DFT results

According to HSE, the (10-11) surface of corundum-type V2O3 in R-3c (7.9 Å film) (remark: doubtful: the cells may be in different spin or electronic states, so their differences needn't come from the stated change) has a magnetic moment per atom of 0.60 μ_B/atom.
According to GGA-PBEsol, the neutral iridium vacancy (V$_{Ir}$) in IrRh in R$\bar{3}$m, #166 (32-atom cell) has an electronic density of states near the Fermi level (within about 0.4 eV) of 1.139 states/eV per atom.
According to GGA-PBEsol, indium-site tin (Sn$_{In}$) (site 1 of 2) in ordered Hf$_{0.5}$Ti$_{0.5}$NiCuIn in P$\bar{4}$m2, #115 (1 in 8) has an electronic density of states near the Fermi level (within about 0.4 eV) of 0.436 states/eV per atom.
At the r²SCAN level, the neutral indium vacancy (V$_{In}$) in Rh$_6$In$_3$B$_2$Sn$_2$ in P$\bar{6}$2m, #189 (26-atom cell) shows a mean outward NN displacement Δr around the defect of -0.039 Å and a displacement d$_{max}$ of the most displaced host atom of 0.151 Å.
According to AM05, neutral interstitial copper (Cu$_{i}$) in ordered Ba$_2$AuAs$_{0.5}$P$_{0.5}$ in P2/m, #10 (32-atom cell) (remark: doubtful) has a net spin magnetisation per cell of 0.217 μ_B and a largest on-site spin moment of 0.029 μ_B.
At the r²SCAN level, Cs$_2$AcYTe$_4$ in Imm2, #44 shows a V/N of 43.2 Å³/atom.
At the HSE level, CsCaI$_3$ (10$\bar{1}$0) in R$\bar{3}$c, #167 (5.0 Å film) shows a surface formation energy of 0.12 J m⁻².
According to GGA-PBEsol, a two-dimensional (2D) nanosheet of SnSe in P2$_1$/m, #11 (1 layer) (remark: doubtful: the cells may differ in a second way, such as a distortion that only some of them made, so their differences needn't come from the stated change) has an ionisation energy of 4.32 eV. Measurements on SnSe (orthorhombic (GeS-type, Pnma)) find an ionisation energy of 4.92 eV ((100) face, XPS secondary cut-off).
At the GGA-PBEsol level, the neutral radium self-interstitial (Ra$_{i}$) in RaSrBr$_4$ in R$\bar{3}$m, #166 (24-atom cell) (remark: doubtful: the moment doesn't fit the electron count, so bands are partly filled on this k-mesh) shows a net spin magnetisation per cell of 1.752 μ_B and a largest on-site spin moment of 0.235 μ_B.
At the GGA-PBEsol level, MgAg$_2$SiTe$_4$ in I$\bar{4}$2m, #121 shows an effective mass of electrons of 0.09 mₑ.
According to HSE, MgBe3Ge4P8 in C2 has a mean interatomic distance between magnesium and its 4 nearest neighbouring atoms of 2.428 Å and a mean interatomic distance between beryllium and its 4 nearest neighbouring atoms of 2.197 Å.
According to r²SCAN, ordered Ru$_3$Al$_2$Si$_{0.5}$Ge$_{0.5}$ in C2/m, #12 has an electronic density of states near the Fermi level (within about 0.4 eV) of 0.540 states/eV per atom and a formation energy referenced to the Cmmm phases of Ru$_3$Al$_2$Si and Ru$_3$Al$_2$Ge of 2.860 meV/atom.
According to SOGGA, Ca$_2$NiTe$_4$O$_{10}$Cl$_2$ in P$\bar{1}$, #2 has a largest on-site spin moment of 1.506 μ_B.
According to r2SCAN+SOC, antimony-site lead (Pb$_{Sb}$) in CaPt$_7$Sb$_2$P$_2$ in I4/mmm, #139 (1 in 4) has an electronic density of states near the Fermi level (within about 0.4 eV) of 0.355 states/eV per atom.
At the GGA-PBEsol level, calcium-site zirconium (Zr$_{Ca}$) in CaIr$_2$Sn$_2$ in Cmme, #67 (1 in 6) shows a substitutional energy of 0.59 eV.
According to r²SCAN, N substituting for O (site 1 of 6) in monoclinic BaIrO3 in C2/m (1 in 18) (remark: doubtful: it includes the strain energy of another functional's geometry) has a substitutional energy of 3.31 eV.
According to HISS+SOC, A-type La$_2$O$_3$ (10$\bar{1}$1) (8.9 Å film) has a calculated direct gap E$_g$,dir of 2.553 eV. In the lab, La2O3 (C-form, Ia-3) shows an optical gap of 5.6 eV (film, onset of strong absorption, UV absorption edge).
At the vdW-DF level, molybdenum incorporated on the nickel sublattice (MoNi) in hexagonal perovskite barium nickelate (1 of 6 replaced) (remark: doubtful: it includes the strain energy of another functional's geometry) shows a substitutional energy of -4.30 eV.
According to r²SCAN, the (10-10) surface of Au3Ag3Al2 in P-62m (12.5 Å film) has an electronic density of states near the Fermi level (within about 0.2 eV) of 0.275 states/eV per atom.
According to HSE, Sn substituting for Ge (site 8 of 8) in Ge8SSe2Te5 in Pm (1 in 16) has a calculated widest gap in the density of states around E$_F$ of 0.536 eV and a calculated ε(lowest unoccupied) − ε(highest occupied) of 0.536 eV.
According to HSE, Al substituting for Si in Y2Cu3Si in Pmm2 (1 in 4) has a substitutional energy of 0.45 eV.
At the r²SCAN level, ordered ZnSiP$_{1.5}$Sb$_{0.5}$ in C2, #5 shows a G$_{VRH}$ of 51.69 GPa, a Young's modulus (Voigt–Reuss–Hill average) of 128.0 GPa, a Voigt-Reuss-Hill Poisson ratio ν$_{VRH}$ of 0.238, a longitudinal sound speed in the polycrystalline material of 6.122 km s⁻¹, a v$_t$ (polycrystal) of 3.591 km s⁻¹ and a Θ$_D$ (elastic) of 431.0 K.
According to r²SCAN, LiZnBO$_3$ in P$\bar{1}$, #2 has a lattice parameter along the a axis of 5.060 Å, a lattice parameter b of 6.005 Å and a unit cell dimension c of 7.988 Å.
According to MACE-MPA-0+D3(BJ) (machine-learned potential), the neutral nitrogen vacancy (V$_{N}$) (site 1 of 3) in In$_2$GaN$_3$ in P$\bar{4}$m2, #115 (48-atom cell, from the pure elements) has a formation energy of 1.99 eV.
According to GGA-PBEsol, the neutral tantalum vacancy (V$_{Ta}$) in NaBaTa$_2$O$_6$ in Cmmm, #65 (30-atom cell, from the pure elements) has a formation energy of 9.28 eV.
According to GGA-PBEsol, lithium-site nickel (Ni$_{Li}$) in a sheet of LiH$_2$N (8.33% Ni) (remark: doubtful) has an electron affinity of 2.66 eV.
According to r2SCAN+D3(BJ), the (110) surface of Mg4ZrZn5 in P4/mmm (6.8 Å film) (remark: doubtful) has an electronic density of states near the Fermi level (within about 0.2 eV) of 0.499 states/eV per atom.
At the HSE level, the (110) surface of Na2LiCoH6 in Fm-3m (9.9 Å film) shows an electron affinity of 2.06 eV.
At the EAM (force field) level, Pt$_2$NiAgAl$_6$ in P3m1, #156 (remark: without LO-TO splitting) shows a highest optical phonon frequency at Γ of 307 1/cm.
According to GGA-PBEsol, Zn substituting for Co (next to 6 Co and 6 Ni) in Fe3Co2Ni5 in P3m1 (25% Zn) has a lattice parameter along the a axis of 2.470 Å, a unit cell dimension c of 20.19 Å, an average distance from the dopant site to its 12 nearest neighbors of 2.487 Å and a ΔV$_{atom}$/V$_{atom}$ of 0.936 %.
At the HSE level, the neutral strontium self-interstitial (Sr$_{i}$) in SrMg$_2$Sn$_2$ in P4/nmm, #129 (30-atom cell, from the pure elements) (remark: doubtful: it includes the strain energy of another functional's geometry) shows a formation energy of 1.94 eV.
At the rev-vdW-DF2 level, RhPd$_4$ in R$\bar{3}$m, #166 shows a calculated band-gap energy of 0.00 eV.